According to WC, NaCO2 in P21/c (-1% uniaxial strain along [010]) has a volume per atom of 12 A^3/atom. In experiments on unstrained NaCO2 (P21/c), the volume is 11.71 Å³/atom (140 K, diffraction). According to PET-OMAD-S (machine-learned potential), LaYAl2O6 in R32 (-1.2% biaxial strain in the (0001) plane) has a volume per atom of 10 A^3/atom.